Calculated properties

Mg-Zr-Ni compound MgZrNi₂ (P4/mmm), P4/mmm order with 67% unlike pairs
functional: DFT (PBEsol)
electronic density of states near the Fermi level (within about 0.4 eV): 0.731 states/eV per atom

Ag₂CdSnTeS₂Se (Cm), +2.4% uniaxial strain along [010]
functional: MS2
calculated minimum direct band gap: 0.163 eV

calcium lanthanum ruthenium oxide Ca₂LaRuO₆ (P-1)
functional: DFT (PBEsol)
remark: doubtful: differences from other cells or methods may come from unequal k-meshes, smearings or other settings
maximum spin magnetic moment on a single atom: 1.502 Bohr magnetons

HgO (P3221), -1% uniaxial strain along [11-20]
functional: HSE06+D3
lattice parameter a: 3.675 angstrom
unit-cell parameter c: 8.866 angstrom
mass density: 10.48 g cm⁻³
average nearest-neighbour interatomic distance: 2.032 angstrom
shortest bond length from O to its first coordination sphere: 2.031 angstrom
d_max from O to its first coordination shell: 2.032 angstrom
observed: unstrained HgO (P3121): a = 3.577, c = 8.681 Å (diffraction); unstrained HgO (trigonal, P3121): density 11.14 g/cm³

Sc-Pt-Bi compound Sc₂Pt₈Bi (P4/mmm)
functional: TPSS
calculated electronic band gap: 0.00 eV

Fe-Pt-Cd compound FePt₆Cd (P4/mmm)
functional: SevenNet-l3i5 (machine-learned potential)
arithmetic mean of the Voigt and Reuss shear moduli: 75.82 GPa
polycrystalline Young's modulus (Hill): 206.3 GPa
elastic stiffness c11: 313.7 GPa
elastic stiffness c12: 213.1 GPa
elastic stiffness c13: 210.2 GPa
elastic stiffness c33: 325.8 GPa

Ta-Nb-Mn compound TaNbMn (Imma), spins alternating (100) planes
functional: DFT (PBEsol)
magnetic moment: 0.00 μB per atom

Au-In-Sn compound Au₂InSn₄ (R-3m)
functional: HSE03+SOC
calculated electronic band gap: 0.00 eV